Simulation summary

Q: What does CHGNet 0.3.0 (machine-learned potential) give for CoPd3 (P4/mmm) (-1% biaxial strain in the (001) plane)?
A: The atomic volume is 14 Å3/atom.

Task: estimate the r2SCAN result for ScVO4 (Cmcm, orthorhombic).
Answer: atomic volume 13 Å3/atom
In experiments on ScVO4 (I41/amd), the volume is 11.79 Å³/atom (296 K, diffraction).

Q: What does rVV10 give for NaBe4As3 (R-3m)?
A: The atomic volume is 16 Å3/atom.

Task: estimate the r²SCAN+rVV10 result for TiAg2 (P4/nmm).
Answer: atomic volume 17 Å3/atom

Q: What does r2SCAN give for Cs2K3NaH4F2 (C2, monoclinic)?
A: The atomic volume is 23 Å3/atom.

Q: What does r²SCAN+D3(BJ) give for ordered GeS1.25Se0.75 (Pm, monoclinic)?
A: The atomic volume is 21 Å3/atom.

Q: What does r²SCAN+rVV10 give for TeSe2 (C2, monoclinic)?
A: The atomic volume is 29 Å3/atom.

Q: What does N12 give for Pt3RhCu2Al6 (I4mm) (-1% biaxial strain in the (001) plane)?
A: The atomic volume is 14 Å3/atom.

Q: What does BEEF-vdW give for YGe2 (Fddd, orthorhombic)?
A: The atomic volume is 22 Å3/atom.

Task: estimate the rev-vdW-DF2 result for CdPb3Se2STe (Cm, monoclinic).
Answer: atomic volume 32 Å3/atom

Task: estimate the MS-PBEl result for Ga2BAs3 (I-4m2, tetragonal) (+1.5% biaxial strain parallel to (001)).
Answer: atomic volume 20 Å3/atom

Q: What does r²SCAN+D3(BJ) give for Sr2Si3Ge (Pmm2)?
A: The atomic volume is 24 Å3/atom.

Task: estimate the PBEsol result for rock-salt AgBr (Fm-3m).
Answer: atomic volume 23 Å3/atom
In the lab, it shows a volume of 24.04 Å³/atom (diffraction).

Task: estimate the SevenNet-0 (machine-learned potential) result for NbAsS (Immm, orthorhombic) (uniaxial [001] strain of -1.5%).
Answer: atomic volume 18 Å3/atom

Q: What does r²SCAN+D3(BJ)-ATM give for MoNb2TaC4 (Pmmm, orthorhombic)?
A: The atomic volume is 11 Å3/atom.

Task: estimate the vdW-DF3-opt2 result for In2ZrBr6 (P-3m1, trigonal).
Answer: atomic volume 32 Å3/atom

Q: What does revTPSS give for SrAuCuGe2 (I-4m2, tetragonal)?
A: The atomic volume is 19 Å3/atom.

Task: estimate the HSEsol result for CuHgAs (P6_3mc, hexagonal) (remark: doubtful: it relaxed to a cell whose proportions differ from the given one's by over 8%).
Answer: atomic volume 21 Å3/atom

Q: What does PBEsol give for ZnHfN2 (P3m1)?
A: The atomic volume is 12 Å3/atom.

Q: What does rSCAN give for Cs2HfBr4I2 (I4/mmm, tetragonal)?
A: The atomic volume is 40 Å3/atom.

Task: estimate the r2SCAN result for TaZr2W3C3 (P3m1).
Answer: atomic volume 14 Å3/atom

Q: What does PET-OMAD-S (machine-learned potential) give for HfNb3V2N6 (P3m1)?
A: The atomic volume is 10 Å3/atom.

Q: What does r2SCAN give for AlGa3O4 (C2)?
A: The atomic volume is 13 Å3/atom.

Task: estimate the LDA result for Cd3S2Se (Imm2, orthorhombic).
Answer: atomic volume 25 Å3/atom